DFT results

1. L12 ZrRh3 [Pm-3m], +3.6% biaxial strain in the (111) plane: DFT (PBEsol) (remark: without LO-TO splitting) top optical phonon 208 cm-1
2. Hf2SnSSe5 [P3m1], +1.6% uniaxial strain along [11-20]: HSE06+D3(BJ) (remark: without LO-TO splitting) top optical phonon 309 cm-1
3. In2Ga2N3As [Pmm2], +3.6% biaxial strain in the (010) plane, other dimensions held: DFT (PBEsol) (remark: without LO-TO splitting) top optical phonon 501 cm-1
4. WSn$_{3}$S$_{5}$Se$_{3}$ [Pm]: rVV10 (remark: without LO-TO splitting) top optical phonon 389 cm-1
5. B$_{2}$PSb [R3m], +1.5% strain applied along the [0001] axis: DFT (PBEsol) (remark: without LO-TO splitting) top optical phonon 759 cm-1
6. Li$_{2}$InAlS$_{2}$Se$_{2}$ [C2]: HSE06 hybrid DFT (remark: without LO-TO splitting) top optical phonon 429 cm-1
7. Ni$_{6}$In$_{2}$C [Fm$\bar{3}$m]: HSE06 hybrid DFT (remark: without LO-TO splitting) top optical phonon 613 cm-1
8. InAl$_{3}$Ga$_{3}$P$_{4}$Sb$_{3}$ [Cm], (001) in-plane biaxial strain of -3%: HSE06 hybrid DFT (remark: without LO-TO splitting) top optical phonon 455 cm-1
9. trigonal RbScGeCl6 [P312], -1.5% equibiaxial strain in (10-10): HSE06 hybrid DFT (remark: without LO-TO splitting) top optical phonon 305 cm-1
10. cubic Laves phase TiCo$_{2}$: SG4 (remark: without LO-TO splitting) top optical phonon 392 cm-1
11. Ti$_{4}$NbWAl$_{6}$ [C2/m]: r2SCAN meta-GGA (remark: without LO-TO splitting) top optical phonon 343 cm-1
12. NaIn$_{2}$I$_{3}$ [Immm], (010) in-plane biaxial strain of -4.5%: DFT (PBEsol) (remark: without LO-TO splitting) top optical phonon 176 cm-1
13. theta-alumina, -0.5% strain applied along the [010] axis: r2SCAN meta-GGA (remark: without LO-TO splitting) top optical phonon 845 cm-1; vs measured: unstrained Al2O3 (corundum, R-3c): highest zone-centre phonon = 751 cm⁻¹ (ceramic, Raman backscattering)
14. Ti2Rh2Co3Ni [Fmmm]: PET-MAD-S 1.6 (machine-learned potential) (remark: without LO-TO splitting) top optical phonon 295 cm-1
15. HfTi$_{2}$SiO$_{8}$ [Cmm2]: DFT (PBEsol) (remark: without LO-TO splitting) top optical phonon 825 cm-1
16. α-tin monosulfide, +1% strain applied along the [001] axis: r2SCAN meta-GGA (remark: without LO-TO splitting) top optical phonon 296 cm-1